Compound & Symmetry & System & Method & Remark & Result & expt. \\
\hline
Ba2ScPd4Sn3 & P-4m2 & neutral Pd vacancy (site 3 of 3), 30-atom cell, from the pure elements & DFT (PBEsol) & - & formation energy 1.88 eV & - \\
MgTiNi & P4/nmm & - & DFT (PBEsol) & - & elastic constant C33 95.48 GPa; elastic constant C44 52.66 GPa; Poisson's ratio (Hill average) 0.274; longitudinal speed of sound in a polycrystal 5.413 km/s; transverse speed of sound in a polycrystal 3.020 km/s; elastic Debye temperature 402.1 K & - \\
CaZn$_3$Ga & I4mm & gallium-site lead, 1 of 5 replaced & hybrid DFT (HSE06) & - & density of states within about 0.4 eV of the Fermi level 0.346 states/eV per atom & - \\
CaRhBi & Pnma & (110) surface, 7.9 Å film & HSEsol & - & work function 3.57 eV & - \\
wolframite-type gallium tantalate & - & gallium-site zirconium, 1 of 4 replaced & DFT-LDA & doubtful: it includes the strain energy of another functional's geometry & substitution energy -2.93 eV & - \\
4Hb-tantalum diselenide & - & tantalum-site gallium (site 2 of 2), 1 of 12 replaced & r²SCAN+rVV10 & - & lattice constant a 3.487 Å; lattice constant c 25.29 Å; mean distance from the doped site to its 6 nearest neighbours 2.656 Å; change in volume per atom 1.069 % & - \\
FeCo4 & I4/m & (100) surface, 9.4 Å film & DFT (r2SCAN) & - & work function 4.38 eV & - \\
AgP$_2$VS$_6$ & P2/c & two-dimensional structure, thickness of 2 layers & rVV10 & not the ground state & mean distance to the nearest neighbour 2.152 Å; height between the outermost atoms 10.29 Å; mean spacing of the layers 6.474 Å & - \\
M'-LuTaO4 & P2/c & Mo substituting for Lu, 1 in 4 & hybrid DFT (HSE06) & doubtful: it includes the strain energy of another functional's geometry & substitution energy 5.72 eV & - \\
magnesium orthovanadate (Mg$_3$V$_2$O$_8$) & Cmce & magnesium-site sodium (site 2 of 2), 1 of 6 replaced & DFT (r2SCAN) & - & lattice constant a 6.126 Å; lattice constant b 11.50 Å; lattice constant c 8.389 Å; mean distance from the doped site to its 6 nearest neighbours 2.274 Å; change in volume per atom 3.336 % & - \\
CeNi$_2$P$_2$ & I4/mmm & - & DFT-LDA & - & density of states within about 0.2 eV of the Fermi level 1.194 states/eV per atom & - \\
WRh$_2$ (101) & I4$_1$/amd & 7.6 Å thick film & hybrid DFT (HSE06) & - & work function 4.58 eV & - \\
monoclinic aluminum niobate & C2/m & niobium-site cadmium, 25% Cd doping & DFT (r2SCAN) & - & lattice constant a 12.23 Å; lattice constant b 3.750 Å; lattice constant c 6.671 Å; mean distance from the doped site to its 6 nearest neighbours 2.279 Å; change in volume per atom 3.620 % & - \\
ScInS$_2$ & R$\bar{3}$m & - & TASK & - & mean electron effective mass 0.86 m_e & - \\
Y2PdAu3Al4 & P-4m2 & Fe substituting for Pd, 1 in 4 & r²SCAN+rVV10 & - & density of states within about 0.4 eV of the Fermi level 0.459 states/eV per atom; spin polarisation near the Fermi level -3.59 %; net spin moment of the cell 2.449 μB; largest spin moment on one atom 2.711 μB & - \\
V$_3$Al$_2$C & P4$_1$32 & aluminum-site cadmium, 1 of 8 replaced & optB88-vdW & - & density of states within about 0.4 eV of the Fermi level 0.533 states/eV per atom & - \\
rhombohedral trinickel diselenide & - & - & MACE-MPA-0 (machine-learned potential) & - & volume 15.2 Å³/atom & volume 15.22 Å³/atom (diffraction) \\
CrB-type ScGa (100) & - & 7.9 Å thick film & DFT (PBEsol) & - & work function 3.52 eV & - \\
ordered NbAs$_{0.5}$P$_{0.5}$ & Imm2 & - & DFT (r2SCAN) & - & volume 16.7 Å³/atom & - \\
V$_4$MnAl (110) & P4/mmm & 4.2 Å thick film & DFT (r2SCAN) & - & surface energy 2.49 J/m2 & - \\
NiCu$_7$ & P2/m & neutral copper monovacancy (site 4 of 5), 32 atoms/cell & r²SCAN+rVV10 & - & density of states within about 0.4 eV of the Fermi level 0.444 states/eV per atom & - \\
ScCoCuIn (110) & F$\bar{4}$3m & 6.6 Å thick film & N12 & doubtful: it includes the strain energy of another functional's geometry & surface energy 1.47 J/m2 & - \\
Hf3ZrS5Se3 & P3m1 & V substituting for Hf (site 2 of 3), 1 in 9 & DD-RSH-CAM & doubtful: the moment doesn't fit the electron count, so bands are partly filled on this k-mesh & calculated gap between filled and empty levels 0.000 eV; net spin moment of the cell 2 μB; largest spin moment on one atom 1.888 μB & - \\
TaIr (100) & Pmma & 20.6 Å thick film & mBEEF & - & work function 4.47 eV & - \\